{"formula": "HgCd2S2Te", "sg": "P3m1", "xc": "PET-MAD-S 1.6 (machine-learned potential)", "remark": "without LO-TO splitting", "top zone-centre optical mode [cm⁻¹]": 285}
{"formula": "SrCaAlNbO6", "sg": "No. 216", "xc": "TM", "remark": "doubtful: the cell and its end members may not have kept one structure", "mixing energy relative to Sr2AlNbO6 and Ca2AlNbO6 in the Fm-3m structure [meV per atom]": 3.095}
{"formula": "MgZrIrAl", "sg": "F-43m", "xc": "evGW0@r2SCAN", "theoretical bandgap energy [eV]": 1.53}
{"formula": "TaHfMo4", "sg": "No. 164", "xc": "DFT (LDA)", "DOS within ~0.2 eV of E_F [states/eV per atom]": 0.697}
{"formula": "InGaAl2SbAs3", "sg": "No. 8", "xc": "PET-OMat-S (machine-learned potential)", "polycrystalline longitudinal sound velocity [km s⁻¹]": 4.601, "polycrystalline transverse sound velocity [km s⁻¹]": 2.632, "elastic-constant Debye temperature T_D [K]": 291.6}
{"formula": "Lu3LiAl2", "sg": "No. 123", "xc": "DFT-PBEsol", "formation energy from the elements [eV per atom]": -0.23}
{"formula": "Nb4Si3GeTe4", "sg": "No. 121", "xc": "HSE06+D3(BJ)", "DOS within ~0.4 eV of E_F [states/eV per atom]": 0.361}
{"formula": "Al5P2AsN2", "sg": "No. 119", "xc": "DFT-PBEsol", "mean atomic volume [Å^3/atom]": 16.0}
{"formula": "PtAg3", "sg": "No. 221", "xc": "DFT (LDA)", "DOS within ~0.2 eV of E_F [states/eV per atom]": 0.343, "avg. Fermi velocity v_F [10⁵ m/s]": 8.389}
{"formula": "NiIn2", "sg": "No. 225", "xc": "SCAN+rVV10", "remark": "doubtful", "DOS within ~0.4 eV of E_F [states/eV per atom]": 0.392}
{"formula": "AlGa3O6", "sg": "No. 8", "xc": "DD-r2SCANH", "theoretical bandgap energy [eV]": 5.93, "experiment": "Al0.5Ga1.5O3 (alloy, monoclinic beta, C2/m): band gap = 5.15 eV (film, XPS energy loss onset)"}
{"formula": "SrCaLa2Cu", "sg": "No. 123", "xc": "vdW-DF-cx", "DOS within ~0.2 eV of E_F [states/eV per atom]": 1.652}
{"formula": "ZrSn2S6", "sg": "No. 148", "xc": "MACE-MPA-0+D3(BJ) (machine-learned potential)", "remark": "without LO-TO splitting", "top zone-centre optical mode [cm⁻¹]": 325}
{"formula": "Ag2SnS2Te", "sg": "No. 44", "xc": "DFT (r2SCAN)", "electron effective mass [m_e]": 0.09}
{"formula": "CaCuO2", "sg": "No. 65", "xc": "DFT (LDA)", "DOS within ~0.4 eV of E_F [states/eV per atom]": 0.198}
{"formula": "Ir2CuZn", "sg": "No. 99", "case": "[100] axis strained uniaxially by -0.75%", "xc": "DFT (r2SCAN)", "mean atomic volume [Å^3/atom]": 13.4}
{"formula": "NaBaLaCl6", "sg": "No. 143", "case": "at the lattice parameters of NaBaLaBr6", "xc": "DFT-PBEsol", "remark": "without LO-TO splitting", "top zone-centre optical mode [cm⁻¹]": 193}
{"formula": "MgSe", "sg": "P42/mnm", "xc": "PBEsol+D4", "remark": "doubtful: the cell's symmetry or starting geometry may have kept it from a lower structure", "mean atomic volume [Å^3/atom]": 26.8}
{"formula": "InGa3Al4As8", "sg": "No. 160", "xc": "DFT (r2SCAN)", "directionally averaged hole effective mass (harmonic mean) [m_e]": 0.285}
{"formula": "Cu2ZnSnSe3Te", "sg": "No. 8", "case": "(001) biaxial strain, ε = +1.2%", "xc": "DFT (r2SCAN)", "DOS within ~0.2 eV of E_F [states/eV per atom]": 0.046, "strain-induced change in total energy [meV per atom]": 1.518, "mean in-plane stress (negative in compression) [GPa]": 0.816}
{"formula": "SrAg2S2", "sg": "No. 139", "xc": "DFT-PBEsol", "formation energy from the elements [eV per atom]": -0.84}
{"formula": "Ga2O", "sg": "No. 186", "xc": "MS-PBEl", "formation energy from the elements [eV per atom]": -0.73, "experiment": "Ga2O (phase not stated): formation enthalpy = -85 kcal/mol, or -1.23 eV/atom (298 K)"}
{"formula": "monoclinic BaBiO3", "sg": "No. 12", "case": "(001) biaxial strain, ε = +2%", "xc": "HSE12s", "theoretical E_g (direct) [eV]": 2.283, "strain-induced change in total energy [meV per atom]": 7.757, "mean in-plane stress (negative in compression) [GPa]": 3.773}
{"formula": "PtCo4Pd", "sg": "No. 10", "xc": "PET-OMat-S (machine-learned potential)", "Voigt–Reuss–Hill shear modulus [GPa]": 92.12, "polycrystalline Young's modulus (Hill) [GPa]": 238.8, "Poisson's ratio (Hill)": 0.296, "polycrystalline longitudinal sound velocity [km s⁻¹]": 5.205, "polycrystalline transverse sound velocity [km s⁻¹]": 2.802, "elastic-constant Debye temperature T_D [K]": 399.5}